Calculated properties

Compound & Symmetry & Case & Theory & Remark & Result & measured \\
\hline
hexagonal WO3 & P6/mmm & - & GGA-PBE & - & density 6.251 g/cm³; mean distance to the nearest neighbour 1.919 Å; lattice constant a 7.459 Å; lattice constant c 3.834 Å; shortest distance from W to another atom 1.917 Å & a = 7.298, c = 3.899 Å (diffraction); WO3 (monoclinic, P21/c): density 7.2 g/cm³ \\
tetragonal CuF$_8$SbSn$_2$ & P4mm, No. 99 & - & rev-vdW-DF2 & - & density 5.407 g/cm³; mean distance to the nearest neighbour 2.196 Å; lattice constant a 4.225 Å; lattice constant c 9.888 Å; mean distance from the F site to its first shell of neighbours 2.271 Å & - \\
cubic GeW & P2$_1$3, No. 198 & - & GGA-PBEsol & - & density 14.01 g/cm³; mean distance to the nearest neighbour 2.489 Å; lattice constant a 4.955 Å; mean distance from the W site to its 13 nearest neighbours 2.835 Å & - \\
tetragonal HfMg$_2$O$_6$Sn & I4/m, No. 87 & - & GGA-PBEsol & - & density 6.137 g/cm³; mean distance to the nearest neighbour 2.078 Å; lattice constant a 5.519 Å; lattice constant c 7.850 Å; mean distance from the Mg site to its 12 nearest neighbours 2.794 Å & - \\
orthorhombic BiBrCaMn & Pmm2, No. 25 & - & GGA-PBEsol & not the ground state & density 5.585 g/cm³; mean distance to the nearest neighbour 2.773 Å; lattice constant a 4.497 Å; lattice constant b 5.506 Å; lattice constant c 4.610 Å; mean distance from the Bi site to its 6 nearest neighbours 3.097 Å & - \\
monoclinic HfN$_2$Ta & C2, No. 5 & - & r²SCAN & - & density 14.47 g/cm³; mean distance to the nearest neighbour 2.181 Å; lattice constant a 10.86 Å; lattice constant b 6.405 Å; lattice constant c 5.435 Å; β of the conventional cell 109.8 ° & - \\
Mn2NiHgAl4 & Pmmm & - & GGA-PBE & - & density 6.900 g/cm³; mean distance to the nearest neighbour 2.617 Å; lattice constant a 2.861 Å; lattice constant b 5.652 Å; lattice constant c 7.099 Å; mean distance from the Hg site to its 12 nearest neighbours 2.827 Å & - \\
Cs & P63/mmc & - & GGA-PBEsol & - & density 2.034 g/cm³; mean distance to the nearest neighbour 5.341 Å; lattice constant a 5.341 Å; lattice constant c 8.784 Å; shortest distance from Cs to another atom 5.341 Å & Cs (bcc, Im-3m): density 1.87 g/cm³ (298 K) \\
trigonal CHfN$_2$W$_2$ & P3m1, No. 156 & - & r²SCAN & - & density 15.04 g/cm³; mean distance to the nearest neighbour 2.171 Å; lattice constant a 3.066 Å; lattice constant c 7.952 Å; mean distance from the W site to its 6 nearest neighbours 2.206 Å & - \\
orthorhombic CNZr$_2$ & Imma, No. 74 & - & GGA-PBE & - & density 6.867 g/cm³; mean distance to the nearest neighbour 2.321 Å; lattice constant a 6.581 Å; lattice constant b 9.310 Å; lattice constant c 6.582 Å & - \\
Sn4PbGeSe6 & C2/m & - & r²SCAN & - & density 6.328 g/cm³; mean distance to the nearest neighbour 2.895 Å; lattice constant a 21.85 Å; lattice constant b 4.227 Å; lattice constant c 7.409 Å; β of the conventional cell 109.5 ° & - \\
BiAsTe2 & P3m1 & - & PBE+D3(BJ) & - & density 7.563 g/cm³; mean distance to the nearest neighbour 2.944 Å; lattice constant a 4.215 Å; lattice constant c 23.08 Å; mean distance from the Te site to its first shell of neighbours 3.060 Å & - \\
CoPdGe & P4/nmm & - & GGA-PBEsol & - & density 9.915 g/cm³; mean distance to the nearest neighbour 2.380 Å; lattice constant a 3.571 Å; lattice constant c 6.250 Å; mean distance from the Co site to its 12 nearest neighbours 2.586 Å & - \\
monoclinic ClO$_4$PSc$_4$ & C2/m, No. 12 & - & GGA-PBE & - & density 3.113 g/cm³; mean distance to the nearest neighbour 2.147 Å; lattice constant a 12.38 Å; lattice constant b 3.542 Å; lattice constant c 8.045 Å; β of the conventional cell 110.2 ° & - \\
Li4GeSiP4 & Amm2 & - & GGA-PBEsol & - & density 2.436 g/cm³; mean distance to the nearest neighbour 2.376 Å; lattice constant a 10.23 Å; lattice constant b 3.201 Å; lattice constant c 10.51 Å; mean distance from the Ge site to its 7 nearest neighbours 2.794 Å & - \\
cubic perovskite strontium cobaltite & Pm-3m, No. 221 & +1% equibiaxial strain in (001) & GGA-PBEsol & - & density 5.917 g/cm³; mean distance to the nearest neighbour 2.047 Å; shortest distance from Sr to its first shell of neighbours 2.674 Å; longest distance from Sr to its first shell of neighbours 2.700 Å; strain normal to the (001) plane -0.982 % & unstrained SrCoO3 (perovskite, Pm-3m): density 5.605 g/cm³ (from unit-cell volume) \\
BaCaZr₂O₆ & Cmmm & - & GGA-PBE & - & density 5.265 g/cm³; mean distance to the nearest neighbour 2.216 Å; lattice constant a 8.203 Å; lattice constant b 8.340 Å; lattice constant c 4.203 Å; shortest distance from Zr to another atom 2.085 Å & - \\
orthorhombic CdSTe$_4$ & Pmn2$_1$, No. 31 & - & GGA-PBEsol & - & density 5.877 g/cm³; mean distance to the nearest neighbour 2.699 Å; lattice constant a 8.567 Å; lattice constant b 7.863 Å; lattice constant c 5.494 Å; mean distance from the Te site to its first shell of neighbours 2.752 Å & - \\
NaK3S2 & Fd-3m & - & LDA & - & density 2.021 g/cm³; mean distance to the nearest neighbour 3.038 Å; lattice constant a 13.90 Å; mean distance from the K site to its 2 nearest neighbours 3.000 Å & - \\
tetragonal CsF$_{13}$Sb$_4$ & I-4, No. 82 & - & GGA-PBEsol & - & density 4.695 g/cm³; mean distance to the nearest neighbour 2.058 Å; lattice constant c 6.729 Å; mean distance from the Sb site to its 3 nearest neighbours 1.983 Å & - \\
KSbS2 & R-3m & - & GGA-PBE & - & density 3.505 g/cm³; mean distance to the nearest neighbour 2.906 Å; lattice constant a 4.072 Å; lattice constant c 22.27 Å; mean distance from the Sb site to its 6 nearest neighbours 2.806 Å & KSbS2 (C2/c): density 3.19 g/cm³ (direct density measurement) \\
rhombohedral HfO$_4$Sn & R-3m, No. 166 & - & GGA-PBEsol & - & density 9.273 g/cm³; mean distance to the nearest neighbour 2.171 Å; lattice constant a 3.518 Å; lattice constant c 18.11 Å; mean distance from the Sn site to its 8 nearest neighbours 2.198 Å & - \\
orthorhombic HfSe$_8$TiV$_2$ & Cmm2, No. 35 & - & GGA-PBE & - & density 5.792 g/cm³; mean distance to the nearest neighbour 2.485 Å; lattice constant a 8.721 Å; lattice constant b 8.752 Å; lattice constant c 7.212 Å; mean distance from the Se site to its 3 nearest neighbours 2.550 Å & - \\
B2 rhodium aluminide & - & - & LDA & - & density 8.399 g/cm³; mean distance to the nearest neighbour 2.555 Å; lattice constant a 2.950 Å; mean distance from the Rh site to its 8 nearest neighbours 2.555 Å & density 8.1 g/cm³ (X-ray), a = 2.98 Å (CsCl type) \\